Calculated properties

[EAM (force field)] Co₃Pt₆CuNi₂ (No. 12): bulk modulus B = 218 GPa
[EAM (force field)] MgZrCu (No. 129) (remark: doubtful: it relaxed to a cell whose proportions differ from the given one's by over 8%): bulk modulus B = 62 GPa
[PBEsol] BaSrZnO₂Br₂ (No. 8): bulk modulus B = 41 GPa
[PET-OMat-S (machine-learned potential)] CdBe₄SSe₄ (No. 119): bulk modulus B = 69 GPa
[PET-OMAD-S (machine-learned potential)] HfSnSe (No. 129): bulk modulus B = 105 GPa
[PBEsol] ScWN₃ (No. 11): bulk modulus B = 140 GPa
[MACE-MPA-0 (machine-learned potential)] Ac₄N₂O₂BrCl (No. 8): bulk modulus B = 55 GPa
[MACE-MPA-0 (machine-learned potential)] HfGeO₄ (No. 65): bulk modulus B = 195 GPa [experiment: HfGeO4 (I41/a): bulk modulus 242 GPa (high-pressure angle-dispersive powder X-ray diffraction)]
[PBEsol] LuScN₂ (No. 156): bulk modulus B = 197 GPa
[MACE-MPA-0 (machine-learned potential)] RhCu₃ (No. 187): bulk modulus B = 149 GPa
[HSE06] ZrTi₂B₆ (No. 166): bulk modulus B = 263 GPa
[PET-OMAD-S (machine-learned potential)] Mo3Ru5 (P-6m2): bulk modulus B = 296 GPa
[HSE06] CsSnH (No. 40): bulk modulus B = 12 GPa
[HSE06] TaNiCuSi₂ (No. 119): bulk modulus B = 201 GPa
[EAM (force field)] Mg₄Al (No. 71): bulk modulus B = 41 GPa
[PBEsol] Y₂SSeH₂ (No. 164): bulk modulus B = 94 GPa
[PET-OMat-S (machine-learned potential)] Li₃H₃ICl₂Br₃ (No. 8): bulk modulus B = 10 GPa
[PET-OMAD-S (machine-learned potential)] KScTe2 (P-3m1): bulk modulus B = 31 GPa
[MACE-MPA-0 (machine-learned potential)] ScHfC₂ (No. 194): bulk modulus B = 205 GPa
[MACE-MPA-0+D3(BJ) (machine-learned potential)] Hf₂ThO₃I₆ (No. 8): bulk modulus B = 36 GPa
[LDA] CaNi₂InZn₂ (No. 164): bulk modulus B = 81 GPa
[PBEsol] Ba₂YO₄ (No. 139): bulk modulus B = 88 GPa
[PET-MAD-S 1.6 (machine-learned potential)] Li₈SF₆ (No. 148): bulk modulus B = 49 GPa
[PET-OMat-S (machine-learned potential)] TiRu4Zn2Ge (P4/mmm): bulk modulus B = 196 GPa